Calculated properties

r²SCAN run on (0001) Co3 Pd9 Sc1 Ti3 surface (space group R-3m) finished: surface energy = 1.65 J m⁻²
r2SCAN+U run on Cu4 O5 (space group C2/c) finished: bulk modulus = 118 GPa
r2SCAN+U run on LiMn2O4 (space group P-4m2) finished: average volume per atom = 10.1 Å³/atom; vs lab value: LiMn2O4 (Fd-3m): volume 9.99 Å³/atom (diffraction)
r²SCAN run on C1 Ga5 (space group I-4m2) finished: ρ_calc = 6.11 g/cm^3, energy relative to competing phases = 422 meV/atom, cohesive energy of the solid = 3.21 eV atom⁻¹, density of states at the Fermi energy = 0.35 per eV per atom
r²SCAN run on Ga3 N1 O2 (space group Pmma) finished: ΔE_f = -1.32 eV atom⁻¹
r2SCANh run on Al1 Li3 Mg3 P4 (space group F-43m) finished: net spin moment = 0.00 μB per atom
r2SCAN+rVV10 run on Ir2 O7 W1 (space group Pmmm) finished: net spin moment = 0.00 μB per atom
r²SCAN run on AgGeF3 (space group P1) finished: average volume per atom = 14.5 Å³/atom
r²SCAN run on CaNi2 (space group P6/mmm) finished: shear modulus G = 38 GPa, Young modulus = 98 GPa
r2SCAN+U+rVV10 run on Co2HfSnO6 (space group Pc) finished: net spin moment = 0.00 μB per atom
r2SCAN+U run on Ni3(PO4)2 (space group P21/c) finished: net spin moment = 0.00 μB per atom
r²SCAN run on La1 O5 Si1 Sm1 (space group C2/c) finished: ρ_calc = 5.90 g/cm^3, energy relative to competing phases = 16 meV/atom; vs lab value: La1 O5 Si1 Sm1 (P21/c): density 6.1 g/cm³ (solid solution)
r2SCAN+DMFT at 600 K with a fixed double counting, paramagnetic run on inverse Heusler Mn2NiSn, double counting: fixed, kelvin: 600 finished: DMFT gap in the paramagnetic phase = 0.0 eV, largest long-time local moment (z component, paramagnetic DMFT) = 3.47 Bohr magnetons, largest DMFT instantaneous local moment m_inst along the spin quantisation axis = 3.63 Bohr magnetons
r2SCAN+rVV10 run on MgCN2 (magnesium carbodiimide) (space group Cmcm), (001) surface finished: ionization potential = 3.25 eV
r2SCAN+U run on Cs2 F1 Fe1 I5 Sr1 (space group Cm) finished: average volume per atom = 39.7 Å³/atom
r²SCAN run on ZnNbN (space group Amm2) finished: ΔE_f = -0.73 eV atom⁻¹
r2SCAN+rVV10 run on NH4CuF3 (ammonium trifluorocuprate(II)) (space group Fdd2) finished: highest magnetic moment on any atom = 0.73 Bohr magnetons, magnetization = 0.00 T, energetic preference for ferromagnetism over the lowest-lying alternative ordering = -61 meV per magnetic atom
r²SCAN run on Ge3 N5 Ti1 (space group R3m) finished: ΔE_f = -0.36 eV atom⁻¹
r²SCAN run on Ga3N2 (space group P3m1) finished: average volume per atom = 12.7 Å³/atom
r²SCAN run on Co4 Si3 (space group R3c) finished: highest magnetic moment on any atom = 1.27 Bohr magnetons, magnetization = 0.15 T, absolute spin polarisation at the Fermi level = 27 %
r²SCAN run on Fe1 Hf1 Si3 (space group P63/mmc) finished: average volume per atom = 14.6 Å³/atom
r²SCAN run on B1 Co7 (space group Im-3m) finished: average volume per atom = 10.3 Å³/atom
r²SCAN run on Co5 Ge1 (space group Cmmm) finished: shear modulus G = 77 GPa, Young modulus = 202 GPa
r²SCAN run on Ga2 Mo1 O5 (space group P-1) finished: ΔE_f = -1.99 eV atom⁻¹